rev-vdW-DF2 predicts that Ge2As2Te5 [P-3m1, No. 164] (biaxially strained by -1% in the (0001) plane) has a total energy per atom referenced to zero strain of 1.510 meV atom⁻¹ and an average in-plane normal stress (+ tensile, − compressive) of -0.906 GPa.

DFT (PBE) predicts that magnesium hafnate [I4/mcm, No. 140] (remark: doubtful) has a formation enthalpy of -2.89 eV/atom.

DFT (PBEsol) gives AlIr [Pm-3m, No. 221] (same cell size and shape as NiAl) a DOS near E_F (about ±0.2 eV) of 0.180 states/eV per atom, a mean carrier speed at the Fermi energy of 5.698 10⁵ m/s, a G_Hill of 175.7 GPa, a VRH Young's modulus of 464.7 GPa, a single-crystal elastic constant C11 of 600.3 GPa and a single-crystal elastic constant C12 of 353.6 GPa.

DFT (r2SCAN) predicts that Nb2ScKO6 [Amm2, No. 38] has a volume per atom of 13.0 Å^3/atom.

DFT-LDA predicts that tetragonal tin monoxide (biaxially strained by -1.6% in the (001) plane) has a DOS near E_F (about ±0.2 eV) of 0.059 states/eV per atom.

PET-OMat-S (machine-learned potential) gives Nb3Ta4C7 [R3m, No. 160] (biaxially strained by +1% in the (0001) plane) a total energy per atom referenced to zero strain of 3.432 meV atom⁻¹ and an average in-plane normal stress (+ tensile, − compressive) of 4.845 GPa.

DFT (PBE) predicts that ordered Hf0.75Ti0.25N [C2/m, No. 12] ((010) in-plane biaxial strain of +1.5%, no out-of-plane cell relaxation) has an average nearest-neighbor distance of 2.244 Å, a shortest bond length from Hf to its first coordination sphere of 2.238 Å and a longest Hf–X distance (X = first-shell neighbor) of 2.332 Å.

PET-OMAD-S (machine-learned potential) predicts that NbHfN2 [I4_1/amd, No. 141] has a formation enthalpy of -1.57 eV/atom.

revPBE predicts that ZrSe [P6_3/mmc, No. 194] has a DOS near E_F (about ±0.2 eV) of 0.366 states/eV per atom and a mean carrier speed at the Fermi energy of 4.140 10⁵ m/s.

SevenNet-l3i5 (machine-learned potential) predicts that SnMn3 [I4/mmm, No. 139] (remark: doubtful: it relaxed to a cell whose proportions differ from the given one's by over 8%) has a formation enthalpy of 0.13 eV/atom.

DFT (PBEsol) gives VRuO4 [P2_1/c, No. 14] (biaxially strained by -2% in the (001) plane) a DOS near E_F (about ±0.4 eV) of 0.829 states/eV per atom, a total energy per atom referenced to zero strain of 11.57 meV atom⁻¹ and an average in-plane normal stress (+ tensile, − compressive) of -9.980 GPa.

DFT (r2SCAN) gives Ta2NbWMo2 [Cmm2] (+1% biaxial strain in the (100) plane) a lattice parameter a of 3.194 Å, a b lattice parameter of 4.669 Å, a c lattice constant of 13.61 Å, a calculated density of 13.60 g/cm³, an average nearest-neighbor distance of 2.768 Å and a shortest bond length from Nb to its first coordination sphere of 2.776 Å.

DFT (PBE) gives Mo2P3F3 [Cmmm, No. 65] a bulk modulus of 95 GPa.

DFT (PBEsol) predicts that aluminum arsenate [I-4, No. 82] (biaxially strained by -1.6% in the (001) plane) has a calculated band gap E_g of 4.37 eV.

vdW-DF gives AlIn2PAs2 [Cm, No. 8] ([010] axis strained uniaxially by +1.6%) a CBM effective mass of 0.08 mₑ.

DFT (PBEsol) predicts that GaAl2As3 [I-4m2] (+2% uniaxial strain along [001]) has an average strain perpendicular to the loading direction of -0.635 %.

DFT (PBEsol) predicts that Sn2PbBaO6 [P4/mmm, No. 123] has a single-crystal elastic constant C33 of 290.2 GPa, a single-crystal elastic constant C44 of 84.97 GPa, a Poisson's ratio ν_H in the Hill approximation of 0.259, a polycrystalline longitudinal sound velocity of 5.824 km/s, a transverse wave speed c_T in a polycrystalline solid of 3.322 km/s and an elastic Debye temperature θ_D of 458.8 K.

SevenNet-0 (machine-learned potential) gives ordered Na0.5Li0.5Te [P6_3/mmc, No. 194] (at a pressure of 1.5 GPa) a volume per atom of 27.3 Å^3/atom.

rev-vdW-DF2 gives Fe2Ti2Ba2As4O [I4/mmm, No. 139] (biaxially strained by +1.2% in the (001) plane) (remark: doubtful) a DOS near E_F (about ±0.4 eV) of 0.692 states/eV per atom.

WC predicts that lithium oxide [Fm-3m, No. 225] (remark: without LO-TO splitting) has a top zone-centre optical mode of 530 cm-1. Experiment gives it a highest zone-centre phonon of 520 cm⁻¹ (antifluorite, powder, Raman spectroscopy).

WC predicts that MnFe2Si [Fm-3m] has a net magnetization of 0.75 μ_B/atom. Experiment gives it a saturation moment per atom of 0.583 μB (L2_1).

DFT (r2SCAN) predicts that InAg3 [P-3m1, No. 164] ((0001) in-plane biaxial strain of +2.4%, no out-of-plane cell relaxation) (remark: without LO-TO splitting) has a top zone-centre optical mode of 147 cm-1.

MACE-MPA-0 (machine-learned potential) predicts that V3Ta3B8 [Cm, No. 8] (biaxially strained by -2.4% in the (001) plane) has a total energy per atom referenced to zero strain of 22.68 meV atom⁻¹ and an average in-plane normal stress (+ tensile, − compressive) of -16.08 GPa.

LAK gives cubic perovskite cesium calcium bromide a volume per atom of 37.1 Å^3/atom.